Simulation summary

Compound	Symmetry	Case	Theory	Result	measured
MnP	Cmcm	-	DFT-r2SCAN	V/N 11.3 Å^3/atom	MnP (Pnma): volume 12.34 Å³/atom (diffraction)
Hf4CN3	Pmmm	-	DFT-r2SCAN	calculated band gap 0.00 eV	-
BaCaMo4O8	Amm2	-	DFT-r2SCAN	mean interatomic distance between barium and its 6 nearest neighbouring atoms 2.662 Å	-
C15 ZrCo2	Fd-3m	-0.8% uniaxial strain along [001]	MS2	calculated band gap 0.00 eV	-
Cd5SSe3Te	R3m	at 4 GPa	DFT-HSE06	lattice parameter along the a axis 4.262 Å; unit-cell parameter c 52.36 Å; ρ 5.797 g/cc; mean nearest-neighbour (NN) spacing 2.586 Å; shortest Cd–neighbor distance in the first coordination shell 2.486 Å; first-shell Cd bond distance (max.) 2.760 Å	-
VCl2 (vanadium dichloride)	C2/m	+4.5% shear strain between [010] and [001]	DFT (LDA)	largest on-site spin moment 2.353 Bohr magnetons; maximum zone-centre vibrational frequency of the computational cell 351.3 1/cm; elastic strain energy 1.476 meV per atom; shear component of the stress tensor 0.565 GPa	-
Rb2PdH6	Fm-3m	at 3 GPa	PBEsol+D3(BJ)	calculated band gap 3.05 eV	-
Pd3InC	Pm-3m	-	PBEsol+DMFT	maximum PM-phase persistent d-shell moment 0.015 Bohr magnetons; largest equal-time local magnetic moment of any d shell 0.832 Bohr magnetons; QP mass enhancement 1.028	-
ScTaO4 (scandium tantalate)	C2/c	-1.2% biaxial strain in the (001) plane	PET-OMat-S+D3(BJ) (machine-learned potential)	lowest Γ-point phonon frequency excluding acoustic modes (imaginary reported as negative) 120.9 1/cm	-
Se (selenium)	C2/c	-	PET-OMAD-S+D3(BJ) (machine-learned potential)	V/N 23.9 Å^3/atom	Se (P21/c): volume 30.28 Å³/atom (diffraction)
AgAlSiTe4	I-4	-	DFT-r2SCAN	V/N 31.1 Å^3/atom	-
Al3GaSnSb2Te	Cm	-	DFT-r2SCAN	electron effective mass 0.16 mₑ	-
TaNb2MoP4	P3m1	on the lattice of TaW2MoP4	mBEEF	D(E) averaged from about 0.2 eV below to about 0.2 eV above EF 0.291 states/eV per atom	-
Au2ZnSiTe4	I-4	-	PET-OMat-S (machine-learned potential)	bulk modulus B 45 GPa	-
NaBaZr2O6	P4/mmm	-	r²SCAN+SOC	D(E) averaged from about 0.2 eV below to about 0.2 eV above EF 0.577 states/eV per atom	-
Hf3ScP4	P3m1	-	DFT-HSE06	D(E) averaged from about 0.2 eV below to about 0.2 eV above EF 0.280 states/eV per atom	-